As measured, Al2Ho (Fd-3m) has a saturation moment per atom of 3.1 μB (bulk magnetization). When cubic Laves phase Al₂Ho is calculated with SCAN+rVV10 (remark: not the ground state; doubtful: the cells may differ in a second way, such as a distortion that only some of them made, so their differences needn't come from the stated change), the net magnetic moment is 1.33 μB/atom.

When Bi₃AuO₆ (space group #10) is calculated with r²SCAN, the mean electron effective mass is 1.07 m_e.

We ran PBEsol on PuNa₃O₄ (space group #69) (+1.2% biaxial strain in the (001) plane) and found that its strain normal to the (001) plane is -0.639 %.

When ordered HfGa₀.₅Al₁.₅ (space group #166) is calculated with PET-MAD-S 1.6 (machine-learned potential), the formation energy is -0.49 eV/atom.